## barium lutetium telluride (BaLu2Te4) [Pnma]
r²SCAN+rVV10 results
volume: 34.1 Å³ per atom
experiment: volume 33.78 Å³/atom (293 K, diffraction)

## Zn5TeSe4 [R3m]
r²SCAN+rVV10 results
volume: 23.5 Å³ per atom

## Nd2Ru3Pd intermetallic [R-3m]
r2SCAN meta-GGA results
volume: 18.7 Å³ per atom

## barium tetragermanate-type BaSi4O9 [P321]
r2SCAN meta-GGA results
volume: 11.7 Å³ per atom

## Bi5Pt2O12 [C2/m]
r2SCAN meta-GGA results
volume: 14.5 Å³ per atom

## SrBe(PO4)F [Cc]
r²SCAN+rVV10 results
volume: 11.3 Å³ per atom

## MgGa2SiN4 [I-42m]
HSE06+D3 results
volume: 10.7 Å³ per atom

## Ca5Rh intermetallic [Pnma]
r²SCAN+rVV10 results
volume: 33.8 Å³ per atom

## Ag8In8Te7Se8S [C2]
HSEsol results
volume: 29.3 Å³ per atom

## CaSnF6 [R-3]
r²SCAN+rVV10 results
volume: 15.0 Å³ per atom

## ilmenite KSbO3
r²SCAN+rVV10 results
volume: 15.2 Å³ per atom
experiment: volume 15.11 Å³/atom (diffraction)

## yttrium oxide (Y2O3) [R-3c]
r2SCAN meta-GGA results
volume: 14.6 Å³ per atom
experiment: Y2O3 (Ia-3): volume 14.91 Å³/atom (diffraction)

## cesium strontium phosphide (CsSrP) [P4/nmm]
r2SCAN meta-GGA results
volume: 39.1 Å³ per atom

## Ta5W3 intermetallic [R-3m], NSP calculation
r2SCAN meta-GGA results
volume: 17.1 Å³ per atom

## BiMg8In7Se16S4 [P3m1]
HSE06+D3 results
volume: 24.1 Å³ per atom

## LiPd2Bi intermetallic [Fm-3m]
r2SCAN meta-GGA results
volume: 17.1 Å³ per atom